Simulation summary

1. AuPdPt10 (C2/m): r2SCAN volume 15 Å³ per atom
2. Al4PbSb4S (R3m): r2SCAN volume 31 Å³ per atom
3. Pb5S2Se2Te (R3m), ε_[0001] = +1%, uniaxial: r2SCAN+rVV10 volume 29 Å³ per atom
4. ZrSSe (P3m1): rVV10 volume 25 Å³ per atom
5. SnAlSc6C2 (Fm-3m): LDA volume 17 Å³ per atom
6. PbSnCl2I2 (P-1): rVV10 volume 36 Å³ per atom
7. TaGe2 (P6222): PET-OMAD-S (machine-learned potential) volume 16 Å³ per atom; vs experiment: volume = 15.79 Å³/atom (diffraction)
8. MoFeLaC2 (I-4m2): MACE-MPA-0 (machine-learned potential) volume 14 Å³ per atom
9. SrRu2BGe2 (P4/mmm): SOGGA volume 16 Å³ per atom
10. CsAsN2 (Fd-3m): LDA volume 17 Å³ per atom
11. Zr2PdCu2 (I4/mmm): r2SCAN volume 16 Å³ per atom
12. W2Hf2N3 (Imm2): r2SCAN+SOC volume 12 Å³ per atom
13. GaZn2Ca3 (P4/mmm), (100) in-plane biaxial strain of +0.5%: HSE06 volume 25 Å³ per atom
14. NiCu2Sn (Amm2): r2SCAN volume 13 Å³ per atom; vs experiment: NiCu2Sn (Fm-3m): volume = 13.26 Å³/atom (diffraction)
15. beta-ZrBaP2O8: r2SCAN+D3(BJ)-ATM volume 15 Å³ per atom
16. Rb2CaBr2I2 (I4/mmm): r2SCAN volume 42 Å³ per atom
17. chalcopyrite AlGaN2, (100) in-plane biaxial strain of +2.4%: PBEsol volume 11 Å³ per atom
18. Al2GaZnAg (I4mm): PBEsol volume 18 Å³ per atom
19. K2NaInI4 (P2/m), -0.75% uniaxial strain along [010]: r2SCAN volume 42 Å³ per atom
20. CdBeO2 (Pmc2_1): r2SCAN volume 11 Å³ per atom
21. Ga3PO7 (R3m): LDA volume 11 Å³ per atom; vs experiment: volume = 11.06 Å³/atom (293 K, diffraction)
22. WCs2O2S2 (C2/c), (001) in-plane biaxial strain of -1.5%: r2SCAN+rVV10+SOC volume 27 Å³ per atom
23. Cs2BaMgI2Br4 (I4/mmm): PBEsol volume 41 Å³ per atom
24. SnInAgHf (Pmmm): PET-OMAD-S (machine-learned potential) volume 20 Å³ per atom
25. ZnHgS2 (Pmn2_1): HSE06 volume 23 Å³ per atom
26. AlScGe (I4/mmm): PET-OMat-S (machine-learned potential) volume 18 Å³ per atom
27. GaNi4Zr (F-43m): BEEF-vdW volume 13 Å³ per atom
28. Cu2TeBr6 (R-3), ε_[1-100] = -2.4%, uniaxial: rVV10 volume 28 Å³ per atom
29. SeTe2 (P1), (001) in-plane biaxial strain of +0.5%: rVV10 volume 33 Å³ per atom
30. MgBe3SeTe3 (R3m): TM volume 23 Å³ per atom
31. wurtzite InP, ε_[1-100] = +1%, uniaxial: GFN1-xTB (tight binding) volume 27 Å³ per atom; vs experiment: unstrained InP (F-43m): volume = 25.27 Å³/atom (diffraction)
32. AlZn2Cu (I-4m2): TM volume 13 Å³ per atom